| Formula | Space group | Case | Method | Remark | Result | experiment |
|---|---|---|---|---|---|---|
| Ti6Nb2VZn3 | Cmmm, orthorhombic | - | PBEsol | - | average distance d_avg from Nb to the 8 nearest atoms 2.723 angstrom | - |
| SrGeTa2O8 | C2/m | - | r²SCAN | - | calculated minimum direct band gap 5.155 eV | - |
| BaTiTa2O8 | C2/m, monoclinic | - | r²SCAN | - | heat of formation -3.13 eV per atom | - |
| ordered Ga2Al0.5In0.5NAs2 | P1, triclinic | - | SOGGA11 | - | heat of formation -0.17 eV per atom | - |
| MgIrAgAl | F-43m | - | MS2 | - | average volume per atom 15.1 Å³ per atom | - |
| BaPt3 | R-3m, rhombohedral | -4.5% uniaxial strain along [11-20], other dimensions held | r²SCAN | - | mean nearest-neighbor separation 2.697 angstrom; shortest bond length from Pt to its first coordination sphere 2.579 angstrom; longest Pt bond length in the first coordination shell 3.053 angstrom | - |
| Cd2Hg3ZnS6 | Cm, monoclinic | - | HSE06 | - | average distance d_avg from Hg to the 4 nearest atoms 2.552 angstrom | - |
| RbIO3 | R3m, rhombohedral | - | r²SCAN | - | average volume per atom 18.7 Å³ per atom | RbIO3 (Pm-3m): volume 18.47 Å³/atom (diffraction) |
| ordered MoSe0.5Te1.5 | Pm, monoclinic | +3% uniaxial strain along [100] | r2SCAN+D3(BJ) | - | DOS near EF (about ±0.2 eV) 0.313 states/eV per atom; E(ε) − E(0) 7.726 meV atom⁻¹; axial stress under uniaxial loading (tensile positive) 3.255 GPa | - |
| WAs2 | C2/m | +0.5% biaxial strain in the (001) plane | HSE06 | - | DOS near EF (about ±0.2 eV) 0.228 states/eV per atom; E(ε) − E(0) 0.882 meV atom⁻¹; ⟨σ∥⟩ (tension positive) 1.610 GPa | - |
| ordered In0.5Ga0.5P | P3m1, trigonal | at 0.5 GPa | PBEsol | - | (V − V0)/V0 -0.666 % | - |
| ordered LaTa0.5Nb0.5O4 | Cm, monoclinic | - | r2SCAN+D3(BJ) | doubtful: it includes the strain energy of another functional's geometry | enthalpy of mixing ΔH_mix from the Cmc21 end members LaTaO4 and LaNbO4 0.431 meV atom⁻¹ | - |
| Sr2PdZn | R3m | - | HSE06 | - | DOS near EF (about ±0.2 eV) 0.510 states/eV per atom; Fermi-surface average of vF 6.119 10⁵ m/s | - |
| ordered Ga0.875Al0.125As0.875Sb0.125 | R3m, rhombohedral | - | r²SCAN | - | average volume per atom 23.5 Å³ per atom | - |
| PtAu2Cu | Cmmm, orthorhombic | - | MS-PBEl | - | heat of formation -0.04 eV per atom | - |
| Sr2Ag3In | Cm, monoclinic | - | PET-OMat-S (machine-learned potential) | - | average volume per atom 27.4 Å³ per atom | - |